DFT results

Measurements on unstrained BaTiO3 (R3m) find a volume of 12.84 Å³/atom (diffraction). According to PET-OMat-S+D3(BJ) (machine-learned potential), rhombohedral barium metatitanate ((0001) biaxial strain, ε = +1.2%) has a V/N of 13.4 A^3/atom. At the DFT (PBEsol) level, NiCd4 (space group Im-3m) (remark: doubtful) shows a V/N of 21.3 A^3/atom. At the DFT-LDA level, In2PI (space group P3m1) (at 4.5 GPa) shows a V/N of 24.5 A^3/atom. At the DFT (PBE) level, InAlP2 (space group P-4m2) (+1% biaxial strain in the (001) plane) shows a V/N of 23.6 A^3/atom. At the bond-order (force field) level, ordered CdSe0.5Te0.5 (space group P3m1) (-2% [1-100] uniaxial strain) shows a V/N of 30.4 A^3/atom. Measurements on HfO2 (P21/c) find a volume of 11.53 Å³/atom (diffraction). At the DFT (PBEsol) level, anatase hafnium(IV) oxide shows a V/N of 13.8 A^3/atom. According to PET-OMat-S (machine-learned potential), LiLaVAs2 (space group Pmmm) ((100) biaxial strain, ε = +2.4%) has a V/N of 20.5 A^3/atom. According to DFT (PBE), GdScSb4 (space group Amm2) has a V/N of 26.3 A^3/atom. According to DFT-LDA, Cs2HF (space group R-3m) (+2.4% [0001] uniaxial strain) has a V/N of 27.3 A^3/atom. Experimentally, unstrained Ta2O5 (Pmmm) has a volume of 12.73 Å³/atom (diffraction). According to SevenNet-0 (machine-learned potential), ditantalum pentoxide (Ta2O5) (space group Cm) (+1.6% [001] uniaxial strain) has a V/N of 13.3 A^3/atom. When ScIn3 (Pm-3m) is measured, the volume is 22.18 Å³/atom (diffraction). According to DFT (PBE), AuCu3-type ScIn3 (space group Pm-3m) has a V/N of 23.2 A^3/atom. When GeO2 (P3221) is measured, the volume is 13.54 Å³/atom (298 K, diffraction). At the rigid-ion Morse (force field) level, α-quartz GeO2 (space group P3221) shows a V/N of 16.6 A^3/atom. At the r2SCAN meta-GGA level, W3Nb3Al2C4 (space group P3m1) shows a V/N of 12.9 A^3/atom. Experimentally, SnO2 (P42/mnm) has a volume of 11.92 Å³/atom (diffraction). According to AM05, tin(IV) oxide (SnO2) (space group P4_2/nmc) has a V/N of 11.6 A^3/atom. At the PET-MAD-S 1.6 (machine-learned potential) level, ordered HfTa0.5Nb0.5N2 (space group P-6m2) shows a V/N of 11.0 A^3/atom. According to DFT (PBE), PbGe7 (space group P3m1) (-1% [0001] uniaxial strain) has a V/N of 25.9 A^3/atom.